compound; space group; case; lab value; theory; remark; result
Li3Al2GaO6; #12; (010) surface plane, thickness t = 4.3 Å; -; r²SCAN; -; electron affinity (EA) 2.58 eV
rock-salt ZrN; Fm-3m; (001) surface, 11.5 Å film; ZrN (Fm-3m): work function 3.9 eV; GGA-PBE; -; work function Φ 2.31 eV
PbAlGaO4; Cc; -; -; LDA; -; volume 14.0 Å³/atom
RuIrGaAl; #99; -; -; GGA-PBE; -; "density of electronic states g(E) within roughly 0.2 eV on either side of the Fermi level 0.391 states/eV per atom; Fermi velocity averaged over the Fermi surface 5.686 10⁵ m/s"
Ga2NP; #156; (11-20) surface plane, thickness t = 7.0 Å; -; GGA-PBE; -; electron affinity (EA) 4.16 eV
InGaSb2; #156; (11-20) surface plane, thickness t = 8.9 Å; -; r²SCAN; -; E_vac − E_VBM 4.96 eV
CuCrAsBr; R3m; (11-20) surface, 7.4 Å film; -; GGA-PBE; -; "average nearest-neighbor distance 2.403 angstrom; slab thickness between the outermost nuclei 6.409 angstrom; shortest interatomic contact 2.371 angstrom"
In2O3; Pbcn; (010) surface, 8.3 Å film; bulk In2O3 (cubic bixbyite, Ia-3): band gap 2.7 eV (single crystal, photoemission); GGA-PBEsol; -; computed minimum direct band gap 0.415 eV
HfNiSi; F-43m; -; -; rSCAN; -; mh* (harmonic average over directions) 0.632 m_0
Mg4ZnO5; #12; (100) surface plane, thickness t = 8.6 Å; -; SCAN; doubtful: it includes the strain energy of another functional's geometry; surface energy per unit area 3.33 J/m^2
NiAl2; #12; -; -; GGA-PBEsol; -; volume 13.2 Å³/atom
NaMgVO4; #63; -; -; rSCAN; -; mh* (harmonic average over directions) 2.574 m_0
TiNbGeSi3; #5; (100) surface plane, thickness t = 6.3 Å; -; GGA-PBEsol; -; work function Φ 4.35 eV
SnGeSb2Te5; Cm; (010) surface, 6.2 Å film; -; PET-OMat-S (machine-learned potential); -; surface energy per unit area 0.06 J/m^2
Ni2In3; -; (0001) film, about 10 Å thick, with Au for the outermost In; -; GGA-PBEsol; -; "average nearest-neighbor distance 2.535 angstrom; out-of-plane distance between the outermost atoms 8.687 angstrom"
ReAg2Cl6; #148; -; -; vdW-DF-C09; -; largest on-site spin moment 2.092 μB